Within r²SCAN, a (110)-oriented surface of RhPtCu4 in P4/mmm (5.7 Å thick layer) is found to have a surface energy of 2.0 J/m².
digallium pentatelluride (Ga2Te5) in C2/m was studied in revM06, where its computed band gap equals 2.1 eV. Experiment gives Ga2Te5 (I4/m) a smallest direct gap of 1.36 eV (film, optical absorption corrected for scattering).
Within r2SCAN+SOC, a (100)-oriented surface of Pt3In in I4/mmm (8.1 Å thick layer) is found to have a density of states within about 0.2 eV of the Fermi level of 0.786 states/eV per atom.
Within AM05, Ru2CuAl3 in P4/mmm (remark: doubtful: it includes the strain energy of another functional's geometry) is found to have a formation energy of -0.5 eV per atom.
The Fe_Co defect (site 1 of 2) in Y5Co2Si in Fmmm (1 out of 8) was studied in r²SCAN (remark: doubtful: the cells may be in different spin or electronic states, so their differences needn't come from the stated change), where its lattice constant a equals 10.44 Å, its lattice constant b equals 10.49 Å, its lattice constant c equals 13.81 Å and its change in volume per atom equals 2.380 %.
A (100) surface slab of LaZnAs2 (thickness: approx. 8 Å, indexing: ordered cell) was studied in PBEsol, where its work function equals 3.9 eV.
Te substituting for W in WO3 in Pbcn (1 in 8) was studied in HSE06, where its mean distance from the doped site to its 6 nearest neighbours equals 1.905 Å.
Within HISS, a freestanding sheet of GaGeSe in R-3m (2-layer-thick film) is found to have an electron affinity of 4.0 eV.
Within optB88-vdW, YB2C2 in I4/mcm is found to have a density of states within about 0.4 eV of the Fermi level of 0.176 states/eV per atom.
Within PBEsol, In3Sn5 in Pmmm is found to have a lattice constant a of 4.515 Å, a lattice constant b of 4.526 Å and a lattice constant c of 10.24 Å.
MnFe3Sn2F12 in C2 was studied in HSE06, where its largest spin moment on one atom equals 4.426 μB.
A (001) film of ScZrBi (about 8 Å thick (on the ordered crystal's own axes), with Lu for the outermost Sc) was studied in HSE12s, where its work function equals 2.5 eV.
Within r2SCAN+SOC, Hf3Zr3Ti2N8 in Cm is found to have a density of states within about 0.4 eV of the Fermi level of 0.359 states/eV per atom.
FrK2H3 in P-3m1 was studied in MS1, where its computed band gap equals 3.1 eV.
A (11-20)-oriented surface of ScAuSi in P-6m2 (4.2 Å thick layer) was studied in v2-sregTM, where its density of states within about 0.2 eV of the Fermi level equals 0.801 states/eV per atom.
Within PBEsol, the Pb_Bi defect in RhPdBi4 in P4/mmm (1 out of 16) is found to have a substitution energy of 0.3 eV.
Within PBEsol, a (100)-oriented surface of ε-HFeO2 (8.3 Å thick layer) (remark: doubtful: the cell isn't fully relaxed) is found to have a work function of 5.5 eV.
Within MS2, In2TaNbO8 in P2 is found to have a formation energy of -2.5 eV per atom.
A neutral Bi vacancy in Sr2AlBiO6 in P21/c (40-atom cell) was studied in GW (G₀W₀@r2SCAN), where its computed gap between filled and empty levels equals 0.832 eV.
The Cr_Ti⁰ defect in TiV2Cr in P4/mmm (32-atom supercell, elemental reference states) was studied in PET-OMat-S (machine-learned potential), where its formation energy equals 0.2 eV.
Within r²SCAN, Sn2Ge2Si3 in P1 is found to have a lattice constant a of 4.115 Å, a lattice constant b of 7.122 Å and a lattice constant c of 12.38 Å.
Ga2Al2BP5 in Cm was studied in SCAN, where its mean electron effective mass equals 0.41 electron masses.
Within PBEsol, the v_Ag⁰ defect (11-fold site) in BaAg8Te6 in R-3 (supercell of 30 atoms) is found to have a density of states within about 0.4 eV of the Fermi level of 0.547 states/eV per atom.
Within HISS+SOC, tungsten dinitride (WN2) in P6_422 is found to have a computed smallest direct gap of 2.150 eV.